Simulation summary

r2SCAN meta-GGA predicts that fcc Au (uniaxial [110] strain of -1.2%) (remark: doubtful: the k-mesh, or the interpolation on it, may be too coarse) has a total energy per atom referenced to zero strain of 0.008 meV atom⁻¹ and a longitudinal stress in uniaxial tension (+) or compression (−) of -0.778 GPa.

WC predicts that Ag$_2$Ba in Cmmm has a near-Fermi-level density of states (DOS, window half-width ≈ 0.4 eV) of 0.442 states/eV per atom.

HSE06 hybrid DFT gives ordered IrGa$_{0.2}$Al$_{0.8}$ in P4/mmm a theoretical band gap of 0.00 eV.

r2SCAN+D4 predicts that C$_2$H$_8$N$_2$ in P2$_1$/c (under 2 GPa) has a theoretical band gap of 5.04 eV.

r2SCAN meta-GGA predicts that Ru2PtPdNi4 in Pmm2 (+2% biaxial strain in the (010) plane) has a near-Fermi-level density of states (DOS, window half-width ≈ 0.2 eV) of 1.694 states/eV per atom, a total energy per atom referenced to zero strain of 8.105 meV atom⁻¹ and a mean in-plane stress (negative in compression) of 5.111 GPa.

Experiment gives C12H14N4O2 (P21/c) a = 8.165, b = 8.7 Å (288 K, X-ray diffraction, on the paper's own axes). HSE06+D3 gives C$_{12}$H$_{14}$N$_4$O$_2$ in P2$_1$/c a cell length a of 8.300 Å, a cell parameter along the b axis of 8.322 Å, a cell parameter along the c axis of 9.420 Å, a D$_{calc}$ of 1.452 g cm⁻³, a mean NN distance of 1.149 Å and a lattice angle β of the conventional cell of 120.1 °.

PBEsol+DMFT gives PdHF$_6$ in C2/m (biaxially strained by +0.75% in the (001) plane) a maximum long-time d-shell magnetic moment in the paramagnetic phase of 0.579 Bohr magnetons and a maximum instantaneous local moment of a d shell of 1.326 Bohr magnetons.

HSE06 hybrid DFT predicts that FeCuCaGe$_2$ in I$\bar{4}$m2 (remark: not the ground state) has a net spin moment of 0.57 Bohr magnetons per atom.

GFN1-xTB (tight binding) gives Pb4MgSeTe4 in I4/mmm a frequency of the lowest Γ-point optical mode (negative values denote imaginary frequencies) of -125.1 cm-1.

DFT-LDA predicts that Mn$_2$YB$_2$ in I4/mmm has a cell volume per atom of 11.2 Å³/atom.

r2SCAN meta-GGA predicts that Cu$_7$Co$_2$ in P$\bar{3}$1m has a near-Fermi-level density of states (DOS, window half-width ≈ 0.2 eV) of 0.431 states/eV per atom, a DOS spin polarization near E$_F$ of -30.56 %, a Hill-averaged shear modulus G$_H$ of 61.14 GPa, a polycrystalline Young's modulus (Hill) of 163.9 GPa, a c$_{11}$ of 288.9 GPa and a c$_{12}$ of 134.0 GPa.

r2SCAN meta-GGA gives LiAu5 in P2/m (on the lattice of CuAu5) a near-Fermi-level density of states (DOS, window half-width ≈ 0.2 eV) of 0.252 states/eV per atom.